{"formula": "orthorhombic Ta2O5", "sg": "Pmm2, No. 25", "case": "+2% biaxial strain in the (001) plane", "xc": "DFT-PBE", "maximum first-shell O–neighbour separation r_max [Å]": 2.131, "out-of-plane strain ε⊥ for the (001) orientation [%]": -1.083}
{"formula": "trigonal CrTiNbN3", "sg": "P3m1, No. 156", "case": "-1% biaxial strain in the (0001) plane", "xc": "DFT-PBE", "remark": "doubtful", "D(E) averaged from about 0.4 eV below to about 0.4 eV above EF [states/eV per atom]": 0.423, "strain energy Es [meV per atom]": 2.912}
{"formula": "rhombohedral KLi6BiO6", "sg": "R-3m, No. 166", "case": "+1% uniaxial strain along [1-100]", "xc": "PBE+D4", "cell volume per atom [Å³ per atom]": 11, "experimental value": "unstrained KLi6BiO6 (R-3m): volume 10.65 Å³/atom (293 K, diffraction)"}
{"formula": "trigonal GaBP2", "sg": "P3m1, No. 156", "xc": "PBE+D3", "computed smallest direct gap [eV]": 0.997}
{"formula": "tetragonal CdInTeSe", "sg": "P4/mmm, No. 123", "case": "+4.5% uniaxial strain along [110]", "xc": "DFT-PBEsol", "D(E) averaged from about 0.2 eV below to about 0.2 eV above EF [states/eV per atom]": 0.232, "Fermi-surface average of vF [10⁵ m/s]": 10.97, "strain energy Es [meV per atom]": 12.29, "applied uniaxial stress (σ > 0 for tension) [GPa]": 3.322}
{"formula": "hexagonal Au3InGa2C3", "sg": "P-62m, No. 189", "case": "on the lattice of Tl3InGa2C3", "xc": "DFT-PBE", "remark": "doubtful", "D(E) averaged from about 0.2 eV below to about 0.2 eV above EF [states/eV per atom]": 0.369}
{"formula": "tetragonal NaCuO", "sg": "P4/mmm, No. 123", "xc": "DFT-PBE", "cell volume per atom [Å³ per atom]": 15, "experimental value": "NaCuO (I4/m): volume 15.31 Å³/atom (diffraction)"}
{"formula": "monoclinic Cd4Se3Te", "sg": "Cm, No. 8", "xc": "PET-OMAD-S (machine-learned potential)", "cell volume per atom [Å³ per atom]": 30}
{"formula": "rhombohedral Bi2FeAlO6", "sg": "R3, No. 146", "case": "+1.5% biaxial strain in the (0001) plane, other dimensions held", "xc": "MACE-MPA-0 (machine-learned potential)", "strain energy Es [meV per atom]": 5.458, "mean biaxial stress (tension positive) [GPa]": 4.564}
{"formula": "Pb2SSe", "sg": "C2/m", "case": "+3% biaxial strain in the (001) plane, other dimensions held", "xc": "DFT-PBEsol", "remark": "doubtful: the gap is so narrow that the bands may be inverted", "me* [m0]": 0.13}
{"formula": "HfNbSe2Te2", "case": "freestanding sheet", "xc": "WC", "D(E) averaged from about 0.2 eV below to about 0.2 eV above EF [states/eV per atom]": 0.531}
{"formula": "hexagonal NbReS4", "sg": "P-6m2, No. 187", "xc": "DFT-PBE", "D(E) averaged from about 0.2 eV below to about 0.2 eV above EF [states/eV per atom]": 0.730}
{"formula": "trigonal PtSiCSn", "sg": "P3m1, No. 156", "case": "at 12 GPa", "xc": "r2SCAN+SOC", "D(E) averaged from about 0.2 eV below to about 0.2 eV above EF [states/eV per atom]": 0.247}
{"formula": "cinnabar HgTe", "xc": "DFT-PBEsol", "lowest zone-centre optic mode frequency (negative when imaginary) [1/cm]": 20.67}
{"formula": "ZnSiN2", "sg": "P3m1", "case": "+2% uniaxial strain along [0001], other dimensions held", "xc": "GW (G0W0@PBE)", "computed smallest direct gap [eV]": 1.588}
{"formula": "trigonal Mg3Se2Te", "sg": "P3m1, No. 156", "case": "-0.75% biaxial strain in the (0001) plane", "xc": "PET-OMat-S (machine-learned potential)", "cell volume per atom [Å³ per atom]": 29}
{"formula": "InAlO3", "sg": "R3c", "xc": "MACE-MPA-0 (machine-learned potential)", "cell volume per atom [Å³ per atom]": 11}
{"formula": "Nb2O5", "sg": "I4/mmm", "xc": "DFT-r2SCAN", "enthalpy of formation [eV/atom]": -2.7, "experimental value": "Nb2O5 (high-temperature form, P2/m): formation enthalpy -454 kcal/mol, or -2.812 eV/atom (298 K)"}
{"formula": "ZrTi3Si4", "sg": "Pm", "case": "-2% uniaxial strain along [010]", "xc": "DFT-PBE", "D(E) averaged from about 0.2 eV below to about 0.2 eV above EF [states/eV per atom]": 0.325, "strain energy Es [meV per atom]": 4.299, "applied uniaxial stress (σ > 0 for tension) [GPa]": -4.020}
{"formula": "WMoSi4", "sg": "P2", "case": "+2% biaxial strain in the (001) plane", "xc": "DFT-PBEsol", "computed bandgap energy [eV]": 0.0}
{"formula": "rhombohedral TaNbCo4", "sg": "R-3m, No. 166", "case": "no spin", "xc": "BLYP", "D(E) averaged from about 0.4 eV below to about 0.4 eV above EF [states/eV per atom]": 1.468}
{"formula": "alpha-PbO2-type SnO2", "sg": "Pbcn, No. 60", "xc": "optB86b-vdW", "cell volume per atom [Å³ per atom]": 12, "experimental value": "SnO2 (P42/mnm): volume 11.97 Å³/atom (diffraction)"}
{"formula": "L11 NiCu", "sg": "R-3m, No. 166", "xc": "SevenNet-0 (machine-learned potential)", "enthalpy of formation [eV/atom]": 0.0}
{"formula": "K2NiF4-type K2MnF4", "case": "+1.5% uniaxial strain along [110], other dimensions held", "xc": "DFT-PBEsol", "remark": "doubtful", "computed bandgap energy [eV]": 2.0}